DFT results

Within MACE-MPA-0 (machine-learned potential), Ba1 Ca1 Co4 Ga8 Mg4 Sr2 (I4/mmm, #139) is found to have a heat of formation of -0.27 eV atom⁻¹.
Nb2 O9 Pb3 Sn1 (P-3m1, #164) was studied in GAM, where its density of states within about 0.4 eV of the Fermi energy equals 0.373 states/eV per atom.
Ag2 Co1 Cu2 (I4/mmm, #139) (+2% (001) biaxial strain) was studied in DFT-PBEsol, where its (001) out-of-plane strain equals -3.429 %.
Ge1 S4 Sc5 (I4/m, #87) was studied in DFT-r2SCAN, where its density of states within about 0.2 eV of the Fermi energy equals 0.428 states/eV per atom.
Within optB88-vdW, magnesium nitride (P-3m1, #164) (+3% (11-20) biaxial strain) is found to have a hole effective mass (harmonic mean over directions) of 0.348 m0.
Within DFT-HSE06, As3 Au1 Ca2 Cu4 (P-4m2, #115) (remark: doubtful: it includes the strain energy of another functional's geometry) is found to have a heat of formation of -0.55 eV atom⁻¹.
Within BEEF-vdW, 1T'-tantalum ditelluride is found to have an average volume per atom of 28.0 A^3/atom. Experimentally, it has a volume of 26.32 Å³/atom (diffraction).
Nb6 W1 (C2/m, #12) was studied in DFT-r2SCAN, where its mean distance d_avg of the 8 nearest atoms from the W site equals 2.802 angstrom.
B6 Ta2 W1 (R-3m, #166) (-1% axial strain in the [11-20] direction) was studied in DFT-r2SCAN, where its average lateral strain equals 0.281 %.
Ni6 Pd3 Pt1 (Cm, #8) (Cm chemical order, 36% hetero-pairs) was studied in EAM (force field), where its total energy with respect to the Pm configuration with 54% unlike-atom pairs equals -9.564 meV/atom.
Within DFT-PBEsol, Ag1 Mg1 Pd2 (Fm-3m, #225) (remark: doubtful) is found to have a ⟨v_F⟩ of 9.452 10⁵ m/s.
Within DFT-r2SCAN, Bi1 F6 Tl1 (Fm-3m, #225) (-2.4% axial strain in the [001] direction) is found to have a hole effective mass (harmonic mean over directions) of 0.700 m0, a strain energy per atom of 8.368 meV/atom and an applied uniaxial stress (σ > 0 for tension) of -4.933 GPa.
Within DFT-r2SCAN, La2 Mn1 O6 Zn1 (R-3, #148) is found to have a net magnetization of 0.30 μB/atom.
Within DFT-r2SCAN, In5 Zn1 (Pmma, #51) is found to have a mass density of 7.157 g/cm³, a mean NN distance of 2.986 angstrom, an a-axis lattice constant of 9.139 angstrom, a b-axis length of 3.625 angstrom, a unit cell dimension c of 8.956 angstrom and an In-site bond distance averaged over the first neighbor shell of 3.326 angstrom.
Mg2SiSe4 (P-3m1) was studied in DFT-HSE06, where its energy at which optical absorption first reaches 10 per micrometre equals 4.160 eV, its reflectance at 589 nm equals 18.26 %, its 589 nm refractive index equals 2.493, its extinction coefficient at 589 nm equals 0.001, its 193 nm refractive index equals 2.651 and its extinction coefficient at 193 nm equals 1.538.
MgAgAlSe3 (Cc) was studied in LDA (VWN) (remark: doubtful: it includes the strain energy of another functional's geometry), where its total energy with respect to the Cm configuration with 71% unlike-atom pairs equals -8.086 meV/atom.
Within DFT (LDA), wurtz-stannite MgCu2SiS4 (+1.5% biaxial strain parallel to (100), zero out-of-plane strain) is found to have a hole effective mass (harmonic mean over directions) of 0.866 m0.
Cd6 Hg1 Se5 Te2 (R3m, #160) was studied in DFT-HSE06, where its heat of formation equals -0.64 eV atom⁻¹.
Within DFT-r2SCAN, Au3AsSe3 (R3c) is found to have a hole effective mass (harmonic mean over directions) of 1.086 m0.
dipotassium carbonate (P21/m, #11) (in the Ag2CO3 lattice) was studied in DFT-HSE06, where its calculated lowest direct bandgap equals 7.172 eV.
Within DFT-PBEsol, Al1 Cr1 (Fd-3m, #227) (+3% (110) biaxial strain) is found to have a net magnetization of 0.00 μB/atom.
Within optB88-vdW, Al6 Ru5 (Immm, #71) (remark: doubtful: it includes the strain energy of another functional's geometry) is found to have a heat of formation of -0.57 eV atom⁻¹.
Within r²SCAN+D3(BJ), C10H4Br2N4S4 (P21/c, #14) (at a pressure of 3 GPa) is found to have a softest optical mode frequency at q = 0 (negative if unstable) of 41.35 cm^-1.
Within DFT-HSE06, Cd6 Mg1 Se5 Te2 (R3m, #160) is found to have an average volume per atom of 30.4 A^3/atom.